{"formula": "tetragonal MgZn2WN4", "sg": "I-42m, #121", "xc": "GGA-PBEsol", "theoretical smallest direct gap [eV]": 2.260}
{"formula": "rhombohedral ZrS2 (zirconium disulfide)", "sg": "R-3m, #166", "xc": "HISS+SOC", "theoretical smallest direct gap [eV]": 2.900}
{"formula": "trigonal Sr2SCl2", "sg": "P-3m1, #164", "xc": "PBE0", "theoretical smallest direct gap [eV]": 5.981}
{"formula": "monoclinic CsLiSnBr4Cl2", "sg": "C2, #5", "case": "(001)-plane biaxial strain: -3%, cell clamped out of plane", "xc": "rSCAN", "theoretical smallest direct gap [eV]": 2.761}
{"formula": "tetragonal Ga4CO4", "sg": "I-4, #82", "case": "under uniaxial strain of +1% in the [110] direction", "xc": "LDA", "theoretical smallest direct gap [eV]": 2.142}
{"formula": "orthorhombic ordered AlP0.8Sb0.2", "sg": "Imm2, #44", "case": "in the Ga5P4Sb lattice", "xc": "HSE", "theoretical smallest direct gap [eV]": 1.164}
{"formula": "C40 CrSi2", "sg": "P6222", "case": "-2.4% uniaxial strain along [0001]", "xc": "PBE0-1/3", "theoretical smallest direct gap [eV]": 2.925, "lab value": "unstrained CrSi2 (P6222): smallest direct gap 0.67 eV (optical absorption)"}
{"formula": "orthorhombic GaAl2BAs4", "sg": "Pmm2, #25", "xc": "r²SCAN", "theoretical smallest direct gap [eV]": 1.107}
{"formula": "orthorhombic Mg2SiO4 (magnesium orthosilicate)", "sg": "Cmc2_1, #36", "xc": "PBE0", "theoretical smallest direct gap [eV]": 7.544, "lab value": "Mg2SiO4 (forsterite, Pnma): band gap 7.8 eV"}
{"formula": "orthorhombic BaCa2O3", "sg": "Immm, #71", "xc": "LDA", "theoretical smallest direct gap [eV]": 2.732}
{"formula": "orthorhombic lanthanum scandate", "sg": "Pnma, #62", "case": "under uniaxial strain of +1.2% in the [010] direction", "xc": "DD-RSH-CAM", "theoretical smallest direct gap [eV]": 7.360, "lab value": "unstrained LaScO3 (Pnma): band gap 6.0 eV (onset of optical conductivity)"}
{"formula": "trigonal W3MoS3Se5", "sg": "P3m1, #156", "case": "at 4.5 gigapascals", "xc": "rVV10", "theoretical smallest direct gap [eV]": 0.927}